Computed values

| Formula | Space group | System | Functional | Remark | Result | measured |
|---|---|---|---|---|---|---|
| Au2CdGeS4 | Pmn21 | +1.6% biaxial strain in the (100) plane | r²SCAN | - | calculated smallest direct gap 1.666 eV | - |
| InSbP2O8 | C2/m | - | HSE | doubtful: two programs disagree under PBEsol | calculated smallest direct gap 3.760 eV | - |
| zinc-blende GaN | F-43m, #216 | +1.6% uniaxial deformation along [110], cell otherwise fixed | mTASK | - | calculated smallest direct gap 2.482 eV | unstrained GaN (zincblende, F-43m): band gap 3.3 eV (0 K, direct) |
| trigonal Al2 Mg1 O6 Sn1 | P-3m1, #164 | - | GGA-PBEsol | doubtful: the gap is so narrow that the bands may be crossed or inverted | calculated smallest direct gap 0.141 eV | - |
| monoclinic O7 Pd1 Y4 | C2/m, #12 | same cell size and shape as La4PdO7 | r²SCAN | - | calculated smallest direct gap 1.023 eV | - |
| stannite Cu2HgGeS4 | I-42m | -3% biaxial strain in the (110) plane | HSE | - | calculated smallest direct gap 1.111 eV; energy relative to the unstrained cell 15.40 meV/atom; mean in-plane stress, positive in tension -4.159 GPa | unstrained Cu2HgGeS4 (high-temperature orthorhombic, Pmn21): band gap 1.6 eV |
| monoclinic Al1 As8 Ga4 In3 | Pm, #6 | (010) in-plane biaxial strain of +1% | r2SCAN+rVV10 | - | calculated smallest direct gap 0.157 eV | - |
| monoclinic Br1 K1 O3 | P21/m, #11 | same cell size and shape as KO3Cl | AM05 | - | calculated smallest direct gap 4.009 eV | - |
| orthorhombic Cd1 O3 Zr1 | Pnma, #62 | - | DD-RSH-CAM | - | calculated smallest direct gap 4.891 eV | - |
| hexagonal N8 Pb3 Si3 | P-6, #174 | (0001) in-plane biaxial strain of +1.6% | GW (G0W0 from r2SCAN) | - | calculated smallest direct gap 0.885 eV | - |
| RbAlSe2O8 | P-3m1 | at 8 GPa | PBEsol+D3 | - | calculated smallest direct gap 3.044 eV | - |
| tetragonal Cu2 Hg1 Sn1 Te4 | I-4, #82 | - | HSE12s | - | calculated smallest direct gap 0.407 eV | - |
| Ba2ZnF6 | I4/mmm | -3% biaxial strain in the (110) plane, other dimensions held | DD-RSH-CAM | - | calculated smallest direct gap 11.39 eV | - |
| monoclinic Mg2 Nb2 O7 | C2/m, #12 | - | rMS-RPBEl | - | calculated smallest direct gap 3.963 eV | - |
| wurtzite ZnSe | P63mc | -0.75% uniaxial strain along [1-100] | r²SCAN | - | calculated smallest direct gap 1.897 eV | unstrained ZnSe (wurtzite, P63mc): band gap 2.8 eV (0 K, direct) |
| rhombohedral As4 S3 | R-3m, #166 | - | HSE12 | - | calculated smallest direct gap 0.471 eV | - |
| CdGa4P4Se | R3m | - | AK13 | - | calculated smallest direct gap 2.156 eV | - |
| La4Y3AlO12 | P-1 | +1.2% biaxial strain in the (100) plane | HSE | - | calculated smallest direct gap 5.963 eV | - |
| monoclinic H6 N4 Ni1 O4 | C2/m, #12 | under an applied pressure of 6 GPa | HSE | - | calculated smallest direct gap 3.147 eV; median energy of the optical transitions 8.020 eV | - |
| Ba2GeS3 | C2/c | - | HSE03 | - | calculated smallest direct gap 2.909 eV; median energy of the optical transitions 5.284 eV | - |
| CH4N2O | P-421m | at 3 GPa | optB88-vdW | - | calculated smallest direct gap 5.240 eV | CH4N2O (P-421m) at ambient pressure: optical gap 6.18 eV (optical data) |
| rhombohedral Pb5 Se2 Te5 Zn2 | R3m, #160 | - | HSE | - | calculated smallest direct gap 1.157 eV | - |
| tetragonal Br6 Cs2 Hg1 Pd1 | I4/mmm, #139 | - | HSE | - | calculated smallest direct gap 2.628 eV | - |
| phenacite-type Zn2GeO4 | - | -3% uniaxial deformation along [0001], cell otherwise fixed | HSE | - | calculated smallest direct gap 4.143 eV; energy relative to the unstrained cell 8.850 meV/atom; uniaxial stress, positive in tension -7.151 GPa | unstrained Zn2GeO4 (R-3): band gap 4.4 eV (powder, diffuse reflectance) |
| In6WO12 | R-3 | - | GGA-PBEsol | - | calculated smallest direct gap 2.087 eV | - |
| Ag2CdGeSSe3 | Cm | - | HSE | - | calculated smallest direct gap 1.060 eV | - |
| tetragonal Ca1 O6 Sr1 Ti2 | I-42m, #121 | - | r²SCAN | - | calculated smallest direct gap 2.599 eV | - |
| monoclinic C22H14N2 | P21/c, #14 | under an applied pressure of 1 GPa | HSE06+D3(BJ) | - | calculated smallest direct gap 2.797 eV | - |
| trigonal At2 Ba1 | P-3m1, #164 | - | DD-RSH-CAM | - | calculated smallest direct gap 4.882 eV | - |
| rhombohedral Al5 As1 Ga3 P7 | R3m, #160 | (0001) in-plane biaxial strain of -0.75% | HSE | - | calculated smallest direct gap 2.801 eV; energy relative to the unstrained cell 1.772 meV/atom; mean in-plane stress, positive in tension -1.532 GPa | - |
| rhombohedral Si5 Sn1 | R32, #155 | - | HSE | - | calculated smallest direct gap 1.290 eV | - |
| tetragonal Br1 La1 O2 Sr1 | I4mm, #107 | - | RS-DDH | - | calculated smallest direct gap 5.243 eV | - |